Simulation summary

θ-copper dialuminide; SCAN; isotropic shear modulus 55.5 GPa; Young's modulus of a randomly oriented polycrystal 144 GPa; effective isotropic Poisson ratio 0.296; stiffness matrix element C11 205 GPa; stiffness matrix element C12 72.7 GPa; stiffness matrix element C13 70.4 GPa [experimental value: shear modulus 41.4 GPa (4.2 K, ultrasonic pulse-echo), Young's modulus 105 GPa (body-centred tetragonal), Poisson's ratio 0.34]
trigonal CaZn2P2 (P-3m1, No. 164); r2SCAN-L; unit-cell parameter a 4.012 Å; cell length c 6.789 Å [experimental value: a = 4.038, c = 6.836 Å (trigonal P-3m1 Zintl phase, powder X-ray diffraction refinement)]
Cu2MgSiS4 (Pmn21); HSEsol; volume 18.4 Å³ per atom [experimental value: volume 18.83 Å³/atom (293 K, diffraction)]
cubic thallium vanadium sulfide (I-43m, No. 217); r2SCAN+D4; formation enthalpy -0.74 eV atom⁻¹
Tl2CeP2S7 (P21/c); revPBE+D3 (remark: D3 may have made this false; it relaxed far from the starting structure); m_spin(Ce) 0.96 μB
MnGeO3 (Pbca); MS2; m_spin(Mn) 4.11 μB [experimental value: ordered moment 4.27 μB (orthorhombic, for Mn, 1.1 K, Mn II site)]
rhombohedral zinc silicate (R-3, No. 148); vdW-DF-cx; volume 12.5 Å³ per atom [experimental value: volume 12.46 Å³/atom (diffraction)]
zabuyelite (lithium carbonate); vdW-DF-cx; volume 9.9 Å³ per atom [experimental value: volume 9.74 Å³/atom (diffraction)]
cubic Ti4Ni2O (Fd-3m, No. 227); revPBE (remark: in its own antiferromagnetic order); total magnetic moment per atom 0.00 μ_B/atom
MnP-type iridium monosilicide; DFT-r2SCAN; unit-cell parameter a 5.542 Å; lattice constant b 3.250 Å; cell length c 6.272 Å [experimental value: a = 5.546 Å (powder, on the paper's own axes)]
Rh2O3 (R-3c), on the r2SCAN structure; HISS; calculated electronic band gap 3.73 eV [experimental value: optical gap 1.22 eV (corundum, 298 K, indirect, reflectance)]
tetragonal Cr5Ge3 (I4/mcm, No. 140); r2SCAN+rVV10; m_spin(Cr) 2.97 μB